{"compound": "Mg2Zn2TeSe3", "space_group": "Fmm2", "system": "+0.75% biaxial strain in the (001) plane", "method": "GGA-PBE", "calculated band-gap energy [eV]": 1.52}
{"compound": "Li₂CuO₂", "space_group": "Immm", "method": "PET-OMat-S (machine-learned potential)", "mean atomic volume [Å³/atom]": 10.0, "lab value": "volume 9.80 Å³/atom (diffraction)"}
{"compound": "Mn₃CoNi₄", "space_group": "Cmmm", "system": "+1.6% (001) biaxial strain", "method": "MEAM (force field)", "remark": "doubtful: it relaxed to a cell whose proportions differ from the given one's by over 8%", "mean atomic volume [Å³/atom]": 11.7}
{"compound": "PtSe", "space_group": "P4₂/mmc", "method": "SCAN", "mean atomic volume [Å³/atom]": 21.0}
{"compound": "GeTe", "system": "two-dimensional structure", "method": "DFT-LDA", "m_h* (harmonic average over directions) [mₑ]": 0.086, "mean 2D Young's modulus [N/m]": 52.29}
{"compound": "InAl₅As₆", "space_group": "Pmm2", "method": "HSE06@PBE", "calculated E_g^dir [eV]": 1.911}
{"compound": "TiSnSe₄", "system": "two-dimensional structure, in the unit cell of HfSnSe₄", "method": "WC", "work function Φ [eV]": 5.99}
{"compound": "SnSTe", "space_group": "P3m1", "system": "uniaxial strain ∥ [0001]: +3%", "method": "r2SCAN+D3(BJ)", "mean atomic volume [Å³/atom]": 27.9}